Zn₂SnGeS₆ in R3 was studied in rev-vdW-DF2, where its volume per atom equals 20.4 Å³ per atom.

UFe₄C₄ in I4/m was studied in HSE06 (remark: doubtful), where its volume per atom equals 10.5 Å³ per atom.

Within PBEsol, ScFeC₂ in Amm2 (+0.8% biaxial strain in the (001) plane) is found to have a volume per atom of 10.4 Å³ per atom.

Within r²SCAN, NbVTi₄Si₂C₈ in Pm is found to have a volume per atom of 12.3 Å³ per atom.

Within PBEsol, ErAl2 in Fd-3m is found to have a volume per atom of 19.7 Å³ per atom.

Within PET-MAD-S 1.6+D3(BJ) (machine-learned potential), Se in R3̄m (at 4 GPa) is found to have a volume per atom of 22.8 Å³ per atom. Experimentally, Se (P21/c) at ambient pressure has a volume of 29.81 Å³/atom (299 K, diffraction).

WCo₅ in Cmmm (+1.2% biaxial strain in the (001) plane) was studied in EAM (force field) (remark: doubtful: it relaxed to a cell whose proportions differ from the given one's by over 8%), where its volume per atom equals 12.0 Å³ per atom.

L21 TaCo₂Al was studied in LDA, where its volume per atom equals 12.4 Å³ per atom.

Within PET-OMAD-S+D3(BJ) (machine-learned potential), Cd3Zn5Te8 in R3m (at 4.5 GPa) is found to have a volume per atom of 27.0 Å³ per atom.

CaNiF₆ in R3̄ (+3.6% biaxial strain in the (11-20) plane) was studied in MACE-MPA-0 (machine-learned potential), where its volume per atom equals 15.7 Å³ per atom.

Within PET-MAD-S 1.6 (machine-learned potential), PbSb₃ in R3̄m is found to have a volume per atom of 32.8 Å³ per atom.

In₄Ga₃As₆Sb in R3m was studied in SevenNet-l3i5 (machine-learned potential), where its volume per atom equals 28.0 Å³ per atom.

C3F6 in P-1 (at 1 GPa) was studied in r2SCAN+D3(BJ), where its volume per atom equals 11.4 Å³ per atom.

Within HSE06, Mg₄Zr₄CuPd₇ in Cm is found to have a volume per atom of 17.7 Å³ per atom.

Within PBEsol, Sc₂CuGa₂ in Amm2 is found to have a volume per atom of 16.9 Å³ per atom.

Ta₃W₃Ti₂ in Immm (at 16 GPa) was studied in HSE06, where its volume per atom equals 15.8 Å³ per atom.

Within SevenNet-0 (machine-learned potential), HgCd₅Se₃Te₃ in Pm is found to have a volume per atom of 33.3 Å³ per atom.

AuCoO₂ in P6₃/mmc (-2.25% uniaxial strain along [0001]) was studied in MS-PBEl, where its volume per atom equals 11.0 Å³ per atom.

Within PBEsol, Ti₄W₅ in I4/mmm is found to have a volume per atom of 15.8 Å³ per atom.

Within r²SCAN, Pt₅Ga₃ in Pbam (-3% uniaxial strain along [001]) is found to have a volume per atom of 14.9 Å³ per atom. As measured, unstrained Pt5Ga3 (Cmmm) has a volume of 14.74 Å³/atom (diffraction).

Within r²SCAN, Cr7Ga in I4/mmm (remark: doubtful) is found to have a volume per atom of 13.2 Å³ per atom.

Within PET-OMat-S (machine-learned potential), Mn₂Co₃ in R3̄m is found to have a volume per atom of 11.8 Å³ per atom.

Au₂PSe in R3̄m was studied in HSE12s, where its volume per atom equals 18.5 Å³ per atom.

Pd₅Ag₂Te in I4mm was studied in HSE06, where its volume per atom equals 16.6 Å³ per atom.